Calculated properties

- RhAgCs2Cl6 [No. 225]: r2SCAN+rVV10 average volume per atom 25.7 A^3/atom
- Be4AcCsN4 [No. 125]: r2SCAN+rVV10 average volume per atom 14.2 A^3/atom
- IrRhB2 [No. 187]: DFT-PBE average volume per atom 10.4 A^3/atom
- Y8Ca3N9H2 [No. 12]: r2SCAN+rVV10 average volume per atom 14.8 A^3/atom
- Al5CuNd3 [No. 51]: DFT-r2SCAN average volume per atom 22.6 A^3/atom
- NiLaC2 [No. 38]: DFT-r2SCAN average volume per atom 13.9 A^3/atom
- Cd3Be [No. 194]: DFT-r2SCAN average volume per atom 18.9 A^3/atom
- Bi2In2Sr [No. 194]: r2SCAN+rVV10 average volume per atom 35.5 A^3/atom
- B2 AlCo [No. 221]: DFT-PBE average volume per atom 11.6 A^3/atom
- InMn3C [No. 221]: DFT-r2SCAN average volume per atom 13.6 A^3/atom
- CsRb3Zn2O5 [No. 8]: DFT-r2SCAN average volume per atom 19.9 A^3/atom
- CoSrN [No. 63]: r2SCAN+rVV10 average volume per atom 17.7 A^3/atom
- MnLa2LiO6 [No. 14]: r2SCAN+U average volume per atom 11.5 A^3/atom
- ThLa2C2 [No. 164]: r2SCAN+rVV10 average volume per atom 24.5 A^3/atom
- Mg2InNbO6 [R3]: r2SCAN+rVV10 average volume per atom 11.1 A^3/atom
- Zn3Tl2Se2S2 [No. 115]: r2SCAN+rVV10 average volume per atom 23.3 A^3/atom
- MgRb2Cl4 [No. 139]: DFT-r2SCAN average volume per atom 28.9 A^3/atom
- RhAlSi [Pnma]: DFT-r2SCAN average volume per atom 14.4 A^3/atom
- PbNa2F6 [No. 71]: r2SCAN+rVV10 average volume per atom 12.6 A^3/atom
- Ta2SrK2O7 [No. 139]: DFT-r2SCAN average volume per atom 14.4 A^3/atom; vs experiment: volume 14.42 Å³/atom (diffraction)
- Zn2P2O7 [No. 31]: DFT-r2SCAN average volume per atom 15.7 A^3/atom; vs experiment: Zn2P2O7 (C2/c): volume 11.02 Å³/atom (350 K, diffraction)
- OsTh [No. 63]: r2SCAN+rVV10 average volume per atom 22.7 A^3/atom
- MgSc2Po2Te2 [No. 166]: r2SCAN+rVV10 average volume per atom 30.4 A^3/atom
- LaBaGe [No. 62]: DFT-r2SCAN average volume per atom 34.4 A^3/atom
- AlTaO4 [I41md]: r2SCAN+rVV10 average volume per atom 10.2 A^3/atom; vs experiment: AlTaO4 (C2/m): volume 11.73 Å³/atom (diffraction)
- GaRh2La2 [No. 71]: DFT-r2SCAN average volume per atom 22.1 A^3/atom
- Na4WO5 [P-1]: DFT-r2SCAN average volume per atom 11.9 A^3/atom
- Ni2Sn [P63/mmc]: DFT-r2SCAN average volume per atom 13.6 A^3/atom
- AuNaGe [No. 44]: DFT-PBE average volume per atom 21.0 A^3/atom; vs experiment: volume 20.09 Å³/atom (diffraction)
- Sc2AsI2 [No. 166]: optB86b-vdW average volume per atom 27.4 A^3/atom
- Li2SO4 [No. 70]: DFT-r2SCAN average volume per atom 10.0 A^3/atom; vs experiment: Li2SO4 (P21/c): volume 11.70 Å³/atom (diffraction)
- CuReO4 [P2/c]: r2SCAN+rVV10 average volume per atom 10.7 A^3/atom